Calculated properties

intermetallic AuPd2CuSn2 in P3m1, trigonal, +1% strain along [1-100], no Poisson relaxation / DFT (r2SCAN) / mean distance to the nearest neighbour: 2.728 Å / longest distance from Cu to its first shell of neighbours: 3.444 Å
hexagonal caesium nickel fluoride in P63/mmc, hexagonal, opposite spins on successive (0001) layers / DFT (r2SCAN) / volume: 17.5 Å³/atom; vs experiment: CsNiF3 (P63/mmc): volume 17.60 Å³/atom (diffraction)
InGa6N4Sb3 in Cm / BEEF-vdW (remark: doubtful: it includes the strain energy of another functional's geometry) / energy of formation: 0.06 eV/atom
Bi2O2Se (bismuth oxyselenide) in I4/mmm, tetragonal, -0.75% [100] uniaxial strain / DFT-LDA / volume: 18.1 Å³/atom; vs experiment: unstrained Bi2O2Se (I4/mmm): volume 18.49 Å³/atom (diffraction)
intermetallic Nb8Mo6FeNi in Fmmm, orthorhombic, under an applied pressure of 6 GPa / DFT (PBEsol) / density of states within about 0.4 eV of the Fermi level: 0.764 states/eV per atom
TaHfC2 in C2/m / DFT (PBEsol) / density of states within about 0.4 eV of the Fermi level: 0.272 states/eV per atom
intermetallic Mg5Ru4In in P4/mmm, tetragonal / DFT (r2SCAN) / volume: 16.3 Å³/atom
cesium niobium chloride CsNbCl3 in P63/mmc, hexagonal / DFT (r2SCAN) / mean distance from the Nb site to its 6 nearest neighbours: 2.587 Å
Hf2RuPdP2 in Cm / hybrid DFT (HSE06) / energy relative to the I-42d order: 9.982 meV/atom
iron cobalt silicide Fe3Co4Si in I41/amd, tetragonal / DFT (PBEsol) / net moment: 1.70 μB/atom
cadmium zinc oxide CdZn3O4 in R-3m, rhombohedral / M06-SX / calculated smallest direct gap: 2.253 eV; vs experiment: CdZn3O4 (alloy, P63mc): band gap 2.46 eV (film, near-band-edge luminescence)
K2ZrI4Br2 in I4/m / DD-r²SCANH / calculated smallest direct gap: 4.030 eV
cesium sodium lithium bromide Cs2NaLi2Br5 in P1, triclinic, P1-ordered / DFT (PBEsol) / density: 3.647 g/cm³ / mean distance to the nearest neighbour: 2.774 Å / lattice constant a: 8.088 Å / lattice constant b: 8.995 Å / lattice constant c: 9.989 Å
Cd2 Hg2 S3 Se1 in Pmm2, orthorhombic / SCAN / volume: 26.3 Å³/atom
Ca3Y in Cmmm, at 2 GPa / GAM / density of states within about 0.2 eV of the Fermi level: 1.747 states/eV per atom / mean Fermi velocity: 1.786 10⁵ m/s
copper indium tin oxide CuInSn2O6 in R3, rhombohedral / DFT (PBEsol) / volume: 12.3 Å³/atom